Computed values

According to PET-OMAD-S (machine-learned potential), TiCuAl4 [P4/nmm] has an elastic constant C44 of 50.54 GPa, a Poisson's ratio (Hill average) of 0.353, a longitudinal speed of sound in a polycrystal of 6.049 km/s, a transverse speed of sound in a polycrystal of 2.881 km/s and an elastic Debye temperature of 369.9 K.
According to GGA-PBEsol, the (010) surface of AlIn₄P₃As₂ [Cm, #8] (8.3 Å film) has a mean distance to the nearest neighbour of 2.477 Å, a distance between the film's outermost nuclei of 7.111 Å and a shortest distance between two atoms of 2.331 Å.
When Fe0.5Ni0.5 (alloy, Fm-3m) is measured, the saturation moment per atom is 1.69 μB (experimental value quoted from Swartzendruber et al.). According to GGA-PBEsol, L10 FeNi has a net magnetic moment of 1.6 μB per atom.
At the PET-MAD-S 1.6 (machine-learned potential) level, substitutional Cd on the In site (Cd_In) in fluorite-type In₂Au (1 in 16) shows a substitution energy of 0.1 eV.
At the GGA-PBE level, the zirconium nickel telluride Zr₆NiTe₂ [P-62m, #189] shows a lattice constant a of 7.732 Å, a lattice constant c of 3.708 Å, a density of 7.450 g/cm³, a mean distance to the nearest neighbour of 2.826 Å and a mean distance from Ni to its 6 nearest neighbours of 2.620 Å.
According to r²SCAN, the (0001) surface of HfNi3 [R-3m] (6.3 Å film) has a density of states within about 0.2 eV of the Fermi level of 0.872 states/eV per atom.
According to MACE-MPA-0 (machine-learned potential), half-Heusler ZnNiSb has a volume of 18 Å³ per atom.
At the GGA-PBEsol level, TlInV2O6 [R3] shows a highest zone-centre vibration of the computed cell of 934.9 cm⁻¹ and an energy of mixing from InVO3 and TlVO3 in the R-3 structure of -13.29 meV/atom.
When SrBiS2F (P4/nmm) is measured, the volume is 22.98 Å³/atom (300 K, diffraction). According to r2SCAN+D3(BJ), SrBiS2F [P4/nmm] has a volume of 23 Å³ per atom.
At the RPBE level, the (001) surface of karrooite (MgTi2O5) [Cmcm] (10.1 Å film) shows an electron affinity of 3.9 eV.
According to MACE-MPA-0 (machine-learned potential), the nickel titanium tin oxide Ni₂TiSnO₆ [R3, #146] has a bulk modulus of 173 GPa.
At the GGA-PBEsol level, the (100) surface of TiGeO₄ [Pmn2₁, #31] (4.4 Å film) shows a surface energy of 2.0 J/m².
At the SCAN level, Si4Ge3Sn [P3m1] shows a density of states within about 0.4 eV of the Fermi level of 0.096 states/eV per atom.
Experiment gives bulk Ga2S3 (Cc) a band gap of 3.2 eV. According to HSE06@PBE, the (010) surface of monoclinic Ga₂S₃ [Cc, #9] (6.4 Å film) has a calculated smallest direct gap of 3.152 eV.
At the BLYP level, N substituting for O (site 3 of 3) in HfSn3O8 [C222] (4.17% N) shows a net spin moment of the cell of 1 μB and a largest spin moment on one atom of 0.896 μB.
According to GGA-PBE, the (100) surface of Ga₅As₃Sb₂ [C2, #5] (18.8 Å film) has an ionization potential of 4.3 eV.
At the revTPSS level, substitutional Ge on the As site (Ge_As) in SrAs₂O₆ [P-31m, #162] (1 in 6) shows a net spin moment of the cell of 1 μB and a largest spin moment on one atom of 0.074 μB.
According to GGA-PBE, GdLaO₂S [P3m1, #156] has a largest spin moment on one atom of 6.773 μB.
When GaSe (phase not stated) is measured, the electron affinity is 3.35 eV. According to PBE+D3(BJ), a sheet of γ-GaSe [R3m] (4 layers) (remark: doubtful) has an electron affinity of 4.1 eV.
At the GGA-PBEsol level, the strontium gallium vanadium oxide Sr₂GaVO₆ [Fm-3m, #225] shows a mean electron effective mass of 1.53 electron masses.
At the GGA-PBE level, the lanthanum yttrium scandium oxide La₂YScO₆ [R3, #146] shows a calculated band gap of 4.4 eV.
At the PBE+D3(BJ) level, an ultrathin sheet of InBi₂SbTe₆ [Pm, #6] (1 layer) (remark: doubtful) shows an electron affinity of 4.7 eV.
At the LDA level, an ultrathin sheet of C [R-3m, #166] (2 layers) shows a cleavage energy of 0.1 J/m².
According to PBEsol+D3(BJ), neutral antisite Ga on the Se sublattice (Ga_Se) (site 1 of 3) in Ga₄Se₃S [P3m1, #156] (32-atom cell) (remark: doubtful: the moment doesn't fit the electron count, so bands are partly filled on this k-mesh) has a net spin moment of the cell of 0.562 μB and a largest spin moment on one atom of 0.086 μB.
According to SCAN, the (10-10) surface of wurtzite AlAs (17.4 Å film) (remark: doubtful: it includes the strain energy of another functional's geometry) has a surface energy of 0.8 J/m².
According to WC, substitutional Hg on the In site (Hg_In) (site 2 of 5) in indium aluminum phosphide In₅AlP₆ [Pm, #6] (1 in 10) (remark: doubtful: it includes the strain energy of another functional's geometry) has a substitution energy of 1.3 eV.
At the PW91 level, the (001) surface of WGeSi [Cmcm] (6.9 Å film) shows a density of states within about 0.2 eV of the Fermi level of 0.638 states/eV per atom.
At the rVV10 level, PtSe₂O₅ [C2/c, #15] shows a formation energy of -0.7 eV per atom.
According to GGA-PBEsol, In₂PSb [R3m, #160] (remark: without LO-TO splitting) has a highest zone-center phonon frequency of 293 cm⁻¹.
According to GGA-PBEsol, the lanthanum lutetium tantalum oxide LaLuTa₂O₈ [P2, #3] has a calculated band gap of 3.9 eV.
According to GGA-PBEsol, the (100) surface of yttrium iridium cobalt silicide YIrCoSi₂ [I-4m2, #119] (9.9 Å film) has a work function of 4.4 eV.
At the PBE+D3(BJ) level, the (100) surface of indium gallium nitride InGaN₂ [Pmn2₁, #31] (6.8 Å film) (remark: doubtful: it includes the strain energy of another functional's geometry) shows a surface energy of 1.5 J/m².